DFT results

We ran HSEsol on Ag3VO4 [P212121] and found that its volume is 14 Å³/atom. Experiment gives Ag3VO4 (C2/c) a volume of 14.55 Å³/atom (153 K, diffraction).

We ran r2SCAN+U on triclinic CuFeCrO3 [P-1, No. 2] and found that its volume is 10 Å³/atom.

When NaGaCr2O4 [P-3m1] is calculated with r2SCAN+U, the volume is 11 Å³/atom.

We ran r2SCAN meta-GGA on orthorhombic bismuth metasilicate [Cmc21, No. 36] and found that its volume is 14 Å³/atom.

When trigonal Ni4AlPSe4 [P3m1, No. 156] is calculated with r2SCAN+rVV10, the volume is 17 Å³/atom.

We ran r2SCAN meta-GGA on triclinic BaAl2ZrO6 [P-1, No. 2] and found that its volume is 14 Å³/atom.

We ran r2SCAN+rVV10 on tetragonal Sn2BiF [P4/nmm, No. 129] and found that its volume is 24 Å³/atom.

When monoclinic Li3ScNi2 [Pm, No. 6] is calculated with r2SCAN meta-GGA, the volume is 17 Å³/atom.

We ran r2SCAN meta-GGA on CaFeSi [P-6m2] and found that its volume is 21 Å³/atom.

When CsCl-type cobalt monosilicide [Pm-3m, No. 221] is calculated with r2SCAN+rVV10, the volume is 10 Å³/atom.

When BaSr2Cu3O6 [P6/mmm] is calculated with r2SCAN+U, the volume is 16 Å³/atom.

When Ba3Fe2Sc2As2O5 [I4/mmm] is calculated with r2SCAN meta-GGA, the volume is 18 Å³/atom.